First-principles data

At the HSE06@PBE level, Sr2Cl2BrI [R3m, #160] (+1.2% biaxial strain in the (0001) plane) shows a calculated E_gap of 5.3 eV.
At the SevenNet-l3i5 (machine-learned potential) level, InGaAl2O6 [Cm] (+3% biaxial strain in the (100) plane, other dimensions held) shows a strain energy per atom of 23.00 meV per atom and a mean biaxial stress (tension positive) of 10.31 GPa.
According to DFT-PBEsol, WTeO6 [P4mm] (remark: doubtful) has a hole eff. mass (directional harmonic avg.) of 1.440 m_e.
According to HSE06@PBE, BiSi2TaO8 [I-4m2] has a calculated E_gap of 3.1 eV.
At the DFT (r2SCAN) level, MgCd4Zn3O8 [Pm] (+1.2% uniaxial strain along [001]) shows a cell parameter a of 8.088 angstrom, a cell length b of 3.381 angstrom, a c of 8.239 angstrom, a crystallographic density Dx of 5.907 g/cm³, a nearest-neighbor distance averaged over all atoms of 2.029 angstrom and a shortest bond length from Zn to its first coordination sphere of 1.961 angstrom.
At the HSE06@PBE level, SnSiO4 [P21/c] (+1.2% biaxial strain in the (001) plane) shows a calculated E_gap of 3.9 eV.
At the PW91 level, BiSb3Zr4O14 [R-3m] (remark: doubtful: it includes the strain energy of another functional's geometry) shows an E_form of -2.3 eV atom⁻¹.
At the PET-MAD-S 1.6+D3(BJ) (machine-learned potential) level, TaNbO5 [Pmn21, #31] (+0.75% biaxial strain in the (010) plane) shows a V/N of 14 Å³ per atom.
At the DFT (r2SCAN) level, SrAg2Si2 [I4/mmm] (remark: without LO-TO splitting) shows a highest phonon wavenumber at q = 0 (without LO–TO splitting) of 409 1/cm.
According to DFT-PBE, ScV2N2Br [P-6m2] has a V/N of 13 Å³ per atom.
At the WC level, Hg3As2 [Pn-3m, #224] shows a D(E) averaged from about 0.2 eV below to about 0.2 eV above EF of 0.526 states/eV per atom.
According to MACE-MPA-0 (machine-learned potential), La4Zr3O12 [R-3, #148] has an incompressibility of 136 GPa.
According to LDA+U, Cu2V2O7 [C2/m, #12] (remark: doubtful) has a largest single-site spin moment (m_max) of 0.697 μ_B. As measured, Cu2V2O7 (Fdd2) has an ordered moment of 0.84 μB (for Cu, 5 K, neutron powder diffraction).
At the DFT-PBEsol level, HfZrMo2Si2 [Pmc21, #26] (+1.6% biaxial strain in the (001) plane, other dimensions held) shows a calculated E_gap of 0.0 eV.
According to PET-OMAD-S (machine-learned potential), Cs2AgBiBr6 [P4/mmm, #123] (+4.5% uniaxial strain along [100], other dimensions held) has a strain energy per atom of 9.868 meV per atom and a stress along the uniaxial loading direction (positive for tension) of 1.799 GPa.
According to MACE-MPA-0 (machine-learned potential), YLuTa2O8 [C2, #5] has a lowest Γ-point phonon frequency excluding acoustic modes (imaginary reported as negative) of 99.28 1/cm.